MoPd3 in Pm-3m was studied in HSE06, where its theoretical band gap equals 0.0 eV. calcium arsenide in P6<sub>3</sub>/mmc, #194 was studied in PBEsol, where its transverse speed of sound in a polycrystal equals 2.354 km/s and its elastic Debye temperature equals 246.9 K. Within MACE-MPA-0 (machine-learned potential), Ag<sub>8</sub>Si in I4/mmm, #139 is found to have a formation energy of 0.1 eV/atom. AgAlSnTe4 in I-4 was studied in MS2, where its electron effective mass equals 0.40 m_e. Within HSE06+D3, C<sub>28</sub>H<sub>10</sub>F<sub>8</sub>Se<sub>4</sub> in P2<sub>1</sub>/c, #14 is found to have a density of 2.226 g/cm³, a mean distance to the nearest neighbour of 1.286 Å, a lattice constant a of 6.269 Å, a lattice constant b of 5.190 Å, a lattice constant c of 37.67 Å and a β of the conventional cell of 97.64 °. Within HSE06+D3, SnPt<sub>2</sub>SSe<sub>5</sub> in P3m1, #156 (-3.6% biaxial strain parallel to (0001), zero out-of-plane strain) is found to have a mean distance to the nearest neighbour of 2.504 Å, a shortest distance from Se to its first shell of neighbours of 2.454 Å and a longest distance from Se to its first shell of neighbours of 2.637 Å. Within r2SCAN+D3(BJ), NbWS<sub>4</sub> in R3m, #160 is found to have a formation energy of -1.1 eV/atom. Within r2SCAN, YZnIn<sub>2</sub> in P4/nmm, #129 is found to have a density of states within about 0.2 eV of the Fermi level of 0.388 states/eV per atom. Within HSE06, TaZnAl<sub>2</sub> in I-4m2, #119 is found to have a longitudinal speed of sound in a polycrystal of 5.665 km/s, a transverse speed of sound in a polycrystal of 3.390 km/s and an elastic Debye temperature of 446.5 K. Within PBEsol, HfMnCoPt in Pmmm, #47 is found to have a volume of 14 Å³/atom. rhombohedral perovskite lanthanum aluminate (applied [1-100]–[11-20] shear of +2.4%) was studied in PBEsol, where its electron effective mass equals 0.63 m_e. Within LAK, Ti<sub>2</sub>SnS<sub>3</sub>Se<sub>3</sub> in P3m1, #156 (remark: doubtful: differences from other cells or methods may come from unequal k-meshes, smearings or other settings) is found to have a density of states within about 0.2 eV of the Fermi level of 0.109 states/eV per atom. Au6InSn in Pmmm was studied in r2SCAN, where its volume equals 19 Å³/atom. Zn<sub>3</sub>PbHg<sub>2</sub>S<sub>6</sub> in P1, #1 was studied in AM05, where its electron effective mass equals 0.25 m_e. Ti<sub>3</sub>VSe<sub>3</sub>Te<sub>5</sub> in P3m1, #156 was studied in r2SCAN+rVV10, where its density of states within about 0.4 eV of the Fermi level equals 0.434 states/eV per atom, its spin polarisation near the Fermi level equals 14.39 % and its largest spin moment on one atom equals 1.318 μB. Within r2SCAN+D4, montroydite (HgO) in Pnma (-2.4% uniaxial strain along [010]) is found to have a volume of 16 Å³/atom. Experiment gives unstrained HgO (Pnma) a volume of 16.07 Å³/atom (diffraction). Sr<sub>2</sub>ZnAsSb in Cmc2<sub>1</sub>, #36 was studied in HSE06, where its volume equals 30 Å³/atom. manganese hexafluorotitanate in P-1, #2 was studied in r2SCAN (remark: doubtful), where its hole mass (harmonic mean over directions) equals 1.893 m_e. Within MS-B86bl, Cu<sub>3</sub>Ni in P4/mmm, #123 is found to have a formation energy of 0.0 eV/atom. wurtzite-stannite copper zinc silicon selenide ((010) in-plane biaxial strain of -1%) was studied in PBEsol, where its energy relative to the unstrained cell equals 1.717 meV/atom and its mean in-plane stress, positive in tension equals -1.282 GPa. C<sub>12</sub>H<sub>4</sub>F<sub>4</sub>Cl<sub>2</sub>Se<sub>2</sub> in P-1, #2 was studied in rVV10 (remark: doubtful: the cell isn't fully relaxed), where its bulk modulus equals 18 GPa. HfRh<sub>4</sub>In<sub>2</sub>Si in P4/mmm, #123 ((001) in-plane biaxial strain of +1%) was studied in HSEsol, where its density of states within about 0.2 eV of the Fermi level equals 0.377 states/eV per atom, its energy relative to the unstrained cell equals 2.756 meV/atom and its mean in-plane stress, positive in tension equals 2.821 GPa. Within rVV10, C<sub>24</sub>H<sub>16</sub>F<sub>4</sub>I<sub>2</sub>N<sub>2</sub> in P-1, #2 (ε_[010] = +2.4%, uniaxial) is found to have a hole mass (harmonic mean over directions) of 3.080 m_e, an energy relative to the unstrained cell of 0.230 meV/atom and a uniaxial stress, positive in tension of 0.148 GPa. Ga<sub>6</sub>AsP<sub>5</sub> in C222, #21 (ε = +1.6% along [010], all other strain components zero) was studied in r2SCAN, where its mean distance to the nearest neighbour equals 2.380 Å, its shortest distance from Ga to its first shell of neighbours equals 2.373 Å and its longest distance from Ga to its first shell of neighbours equals 2.439 Å. Zr2Ti4GeAs2 in Amm2 was studied in LAK, where its density of states within about 0.2 eV of the Fermi level equals 0.404 states/eV per atom. ordered Sn<sub>0.5</sub>Ge<sub>0.5</sub>Se in C2/m, #12 (ε_[0001] = -1%, uniaxial) was studied in r2SCAN, where its volume equals 25 Å³/atom. Within evGW@r2SCAN, Be2Cd3SSe4 in I-4m2 is found to have a theoretical smallest direct gap of 2.369 eV. Mn<sub>5</sub>Fe<sub>2</sub>Ni<sub>7</sub> in P4/mmm, #123 (+3.6% biaxial strain parallel to (001), zero out-of-plane strain) was studied in MEAM (force field), where its energy relative to the unstrained cell equals 26.84 meV/atom and its mean in-plane stress, positive in tension equals 9.363 GPa. MnAl6Ge2 in P-62m was studied in r2SCAN, where its density of states within about 0.2 eV of the Fermi level equals 0.290 states/eV per atom, its shear modulus (Hill average) equals 51.79 GPa, its Young's modulus (Hill average) equals 131.5 GPa, its elastic constant C11 equals 175.3 GPa, its elastic constant C12 equals 75.89 GPa and its elastic constant C13 equals 56.56 GPa. Within PBE0@PBE, demicheleite-(Br) (BiSBr) in Pnma is found to have a theoretical smallest direct gap of 3.498 eV. Measurements on BiSBr (Pnma) find a smallest direct gap of 2.03 eV (film, photothermal deflection spectroscopy). Within GW (G₀W₀@r2SCAN), SrGe<sub>3</sub>Te<sub>4</sub> in Pm, #6 is found to have a theoretical smallest direct gap of 0.919 eV and a median energy of the optical transitions of 2.800 eV. Within PBEsol, AgAuAl2O4 in P-6m2 is found to have a formation energy of -2.0 eV/atom.